Within SevenNet-0 (machine-learned potential), Ba2PbTiO6 [P4mm] is found to have a formation energy from the elements of -2.43 eV atom⁻¹. SnPb2SiGe4 [Amm2] (biaxially strained by -1.5% in the (010) plane) was studied in DFT-PBE (remark: doubtful: the average over energy may be far from the value at the Fermi level itself, and can even change the other way), where its electronic DOS in a window of about ±0.2 eV centered on the Fermi energy equals 0.116 states/eV per atom. Within r2SCAN+SOC, a 2D form of ZrSnSe4 is found to have a calculated bandgap energy of 0.00 eV. Within HSE06@PBE, GaAl2PAs2 [P3m1] (+1% axial strain in the [0001] direction) is found to have a calculated bandgap energy of 1.90 eV. Within HSE06@PBE, GaAl2As3 [P3m1] (at the lattice parameters of GaAl2P3) is found to have a calculated bandgap energy of 1.84 eV. Within PBE+D2, a sheet of InS is found to have a VBM depth below vacuum of 6.56 eV. Within DFT-PBEsol, B2 CoAl [Pm-3m] is found to have an elastic stiffness coefficient c44 of 152.2 GPa, an isotropic Poisson ratio (VRH) of 0.246, a longitudinal wave velocity of the polycrystalline aggregate of 7.453 km s⁻¹, a transverse elastic wave velocity in the polycrystal of 4.325 km s⁻¹ and an elastic Debye temperature θD of 637.8 K. When it is measured, the Debye temperature is 630 K (calorimetric, adiabatic low-temperature calorimetry). MnFe2Ni5 [C222] (biaxially strained by +2% in the (001) plane) was studied in DFT-PBEsol, where its average volume per atom equals 11.2 Å^3/atom.